First-principles data

CaMgSn2O6 [P4/mmm] was studied in HSE06, where its calculated smallest direct gap equals 4.34 eV. Within r²SCAN+U, Nb4VO12 [P1] is found to have a K_0 of 90 GPa. Within r²SCAN+rVV10, the (010) double perovskite calcium orthotellurate surface is found to have a surface energy γ of 1.54 J m-2. Within r²SCAN, Hf3Co2Si3 [Cmcm] is found to have an elastic shear modulus of 112 GPa and a Young's modulus of 278 GPa. In the lab, CsClO4 (Pnma) shows a density of 3.327 g/cm³ (orthorhombic, 277 K). Within r²SCAN, orthorhombic cesium perchlorate is found to have a mass density of 3.32 g/cm³, a decomposition energy ΔE_d (compound minus competing phases) of 16 meV atom⁻¹ and a cohesion energy of 2.98 eV/atom. Within r²SCAN, Ba2Ca2As2O [I4/mmm] is found to have a mass density of 4.58 g/cm³, a decomposition energy ΔE_d (compound minus competing phases) of -63 meV atom⁻¹ and a cohesion energy of 4.37 eV/atom. V5Te8 [C2/m] was studied in r²SCAN+rVV10, where its average volume per atom equals 24.8 Å^3/atom. the (110) Cu3AsSe4 surface [Pmn21] was studied in r²SCAN, where its E_vac − E_VBM equals 4.92 eV. Within r²SCAN, Sr5Si2N6 [C2/c] is found to have an elastic shear modulus of 42 GPa and a Young's modulus of 108 GPa. As measured, CuInTe2 (I-42d) has a density of 6 g/cm³ (chalcopyrite) and a cohesive energy of 2.78 eV per atom (mass spectrometry). Within r²SCAN+rVV10, copper indium telluride [I-42d] is found to have a mass density of 6.04 g/cm³, a decomposition energy ΔE_d (compound minus competing phases) of -27 meV atom⁻¹ and a cohesion energy of 3.28 eV/atom. Cr4Al [I4/m] was studied in r²SCAN, where its net magnetization equals 0.00 μB per atom. Bi2CoMnO6 [C2/c] was studied in PBEsol+DMFT at 600 K, paramagnetic, where its max. local √⟨m_z²⟩ (DMFT) equals 3.16 μ_B, its largest dynamically screened local magnetic moment along a single axis in the paramagnetic phase (DMFT) equals 2.98 μ_B and its calculated energy gap of the paramagnetic state from dynamical mean-field theory equals 2.25 eV. Within diffusion Monte Carlo on cohesion (with LDA's fixed nodes, against r²SCAN+rVV10), C4P2F12 [P-1] is found to have a DMC correction to E_coh of -0.07 eV/atom. Within HSE06, HoMoB4 [Pbam] (remark: 4f levels left out) is found to have a calculated smallest direct gap of 0.63 eV. Within r²SCAN, the (061) TmMn4Si2 surface [Cmmm] is found to have a work function Φ of 3.84 eV. Within r²SCAN, LaPd2Al2 [P4/nmm] is found to have a net magnetization of 0.00 μB per atom. Experimentally, AlSb (F-43m) has a formation enthalpy of -50.2 kJ/mol (zincblende, 300 K). AlSb [F-43m] was studied in r²SCAN, where its heat of formation equals -0.27 eV/atom. SrBiFeTiO6 [R3] was studied in r²SCAN+U, where its K_0 equals 122 GPa. Within r²SCAN, Rh2CrSn [I4/mmm] is found to have an average volume per atom of 15.1 Å^3/atom. ordered CaZr0.5Ti0.5SiO5 [P-1] was studied in r²SCAN, Reuss's bound at 300 K, where its r2SCAN-calculated K_Reuss at 300 K equals 113.8 GPa. Within HSE06, Zn8Te7S [F-43m] is found to have a calculated SOC-corrected band gap of 1.39 eV. K2CaI4 [Pbam] (temperature: 800) was studied in PET-MAD, by classical dynamics at 300 K, where its α_L(300 K) from MD with a universal MLIP equals 39.8 ppm/°C. As measured, Al2Se3 (Cc) has a volume of 24.63 Å³/atom (diffraction). Al2Se3 [R-3c] was studied in r²SCAN, where its average volume per atom equals 20.5 Å^3/atom. Within r²SCAN, Y2Fe2Cl [P63/mmc] is found to have a heat of formation of -0.66 eV/atom. BaBiF5 [P21/c] was studied in r²SCAN+rVV10, where its net magnetization equals 0.00 μB per atom. Within r²SCAN+rVV10, Nb3S2 [I4/mmm] is found to have a K_0 of 83 GPa. Within r²SCAN, the (110) Sc6Ni2Rh surface [Immm] (nonmagnetic calculation) is found to have a surface energy γ of 1.51 J m-2. Within r²SCAN+rVV10, SrY2Te4 [P2/m] is found to have a net magnetization of 0.00 μB per atom. YMgCu4 [F-43m] was studied in r²SCAN, harmonic, where its r2SCAN frequency of the lowest optical mode at Γ (negative values denote imaginary frequencies) equals 128 cm⁻¹, its highest optical phonon frequency at the Gamma point calculated with r2SCAN without LO/TO splitting equals 256 cm⁻¹, its lowest cell-doubling phonon frequency (r2SCAN, negative if imaginary) equals 83 cm⁻¹, its wavenumber of the largest imaginary mode at the r²SCAN level (written as negative, 0 if absent) equals 0 cm⁻¹, its highest r2SCAN phonon frequency equals 256 cm⁻¹ and its mean vibrational frequency from the r²SCAN functional equals 160 cm⁻¹. The (010) surface of Ti3CuGa2 [Cmmm] was studied in r²SCAN, where its work function Φ equals 4.17 eV. Within r²SCAN, Zr2S3 [C2/m] is found to have a K_0 of 84 GPa. Within diffusion Monte Carlo on cohesion (with LDA's fixed nodes, against r²SCAN), SrCaMgP2 [P3m1] is found to have a DMC correction to E_coh of -0.17 eV/atom.